| formula | symmetry | system | functional | remark | result | lab value |
|---|---|---|---|---|---|---|
| CaLaScHfO6 | P21 | (100) surface | r2SCAN meta-GGA | - | surface energy 1.33 J/m² | - |
| spinel V2LiO4 | - | neutral O vacancy (Vac(O)), O-rich | r2SCAN meta-GGA | - | defect formation energy 4.83 eV | - |
| orthorhombic Ti2HfSi6(001) surface | Cmcm, #63 | - | r2SCAN meta-GGA | - | surface energy 1.54 J/m² | - |
| LuYO2(O2) | Cm | - | r2SCAN meta-GGA | - | shear modulus 69 GPa; Young's modulus 181 GPa | - |
| AuWSbO6 | C2 | - | r2SCAN+U | - | volume 15.3 Å³ per atom | - |
| tetragonal CuNb4Ge3 | I4/mcm, #140 | - | r2SCAN meta-GGA | - | volume 15.9 Å³ per atom | - |
| hexagonal SnMgNa2(0001) surface | P6_3/mmc, #194 | - | r2SCAN meta-GGA | - | surface energy 0.25 J/m² | - |
| monoclinic GaY4Te3(121) surface | P2/c, #13 | - | r2SCAN meta-GGA | on (121), N next to Y, H to Ga and Y | barrier to splitting adsorbed NH3 in r2SCAN 0.94 eV; transition-state energy for splitting NH3 in r2SCAN -0.15 eV; energy of NH3's fragments side by side in r2SCAN -1.15 eV | - |
| GeSb3Te6 | P21/m | - | r2SCAN+rVV10 | - | density 6.10 g/cm³; energy above competing phases 65 meV/atom; cohesive energy 2.80 eV/atom; states at Fermi level 0.34 per eV per atom | - |
| orthorhombic WSeS | Pnma, #62 | - | r2SCAN meta-GGA | - | energy of formation -0.76 eV per atom | - |
| trigonal La2Cs2S3 | P-3m1, #164 | - | rev-vdW-DF2 | - | volume 36.1 Å³ per atom | - |
| monoclinic TaBiSrBaO6 | Pc, #7 | - | HSE06 hybrid DFT | - | theoretical least direct gap 3.88 eV; theoretical band gap with spin-orbit coupling 3.07 eV | - |
| monoclinic InMgLiTe3 | Cc, #9 | - | r2SCAN meta-GGA | - | change of the gap with temperature near 300 K at a fixed lattice, with r2SCAN's phonons -0.811 meV/K | - |
| tetragonal PbTaHf | P4/nmm, #129 | - | r2SCAN meta-GGA | - | density 13.21 g/cm³; cohesive energy 5.67 eV/atom; states at Fermi level 0.92 per eV per atom | - |
| TaNiPd4Au4 | Amm2 | - | r2SCAN meta-GGA | - | bulk modulus 177 GPa | - |
| rhombohedral Sn4In4Ba5Br2 | R-3m, #166 | - | r2SCAN+rVV10 | - | shear modulus 20 GPa; Young's modulus 50 GPa | - |
| Sr2La2Mg2TaSbO12 | P1 | - | HSE06 hybrid DFT | - | energy of formation -2.95 eV per atom | - |
| monoclinic ReTa3La12O28 | Pm, #6 | - | r2SCANh | - | theoretical band gap 1.59 eV | - |
| chalcopyrite SnMgP2 | - | - | r2SCAN+rVV10 | - | net moment 0.00 μB per atom | - |
| rhombohedral InHgS2 | R-3m, #166 | - | r2SCAN meta-GGA | - | density 7.29 g/cm³; energy above competing phases 136 meV/atom; cohesive energy 2.62 eV/atom; states at Fermi level 0.24 per eV per atom | - |
| orthorhombic TaS2 | Ama2, #40 | - | r2SCAN+rVV10 | - | exfoliation energy 18.2 meV/Å² | - |
| La2CuAlO6 | R-3 | - | r2SCAN meta-GGA | - | shear modulus 84 GPa; Young's modulus 219 GPa | - |
| AgBiS2 | P3m1 | - | r2SCAN meta-GGA | - | net moment 0.00 μB per atom | - |
| trigonal Ga8In7Hf24B24(0001) surface | P321, #150 | - | r2SCAN meta-GGA | - | adsorption energy of whole H2O in r2SCAN -0.26 eV | - |
| monoclinic TaUO5 | C2/c, #15 | - | r2SCAN+U | - | theoretical band gap 1.88 eV | - |
| orthorhombic VSbO2F6 | Amm2, #38 | - | r2SCAN+rVV10 | - | density 4.31 g/cm³; energy above competing phases -30 meV/atom; cohesive energy 4.41 eV/atom | - |
| orthorhombic Sn2YLuBaSe(001) surface | Pmmn, #59 | - | r2SCAN+rVV10 | - | work function 1.64 eV | - |
| monoclinic Pd7AgS8 | P2/m, #10 | - | r2SCAN meta-GGA | - | net moment 0.00 μB per atom | - |
| hexagonal Gd4BaSi3O13 | P6_3, #173 | - | r2SCAN meta-GGA | - | volume 13.2 Å³ per atom | - |
| trigonal CrAg2S2F | P-3m1, #164 | - | r2SCAN meta-GGA | - | energy of formation -0.86 eV per atom | - |
| orthorhombic TiSi2 | Immm, #71 | - | r2SCAN meta-GGA | - | energy of formation -0.34 eV per atom | TiSi2 (Fddd): formation enthalpy -170.9 kJ/mol (powder, high-temperature calorimetry) |
| orthorhombic ZrCe2BaN4 | Cmmm, #65 | - | r2SCAN meta-GGA | - | volume 16.1 Å³ per atom | - |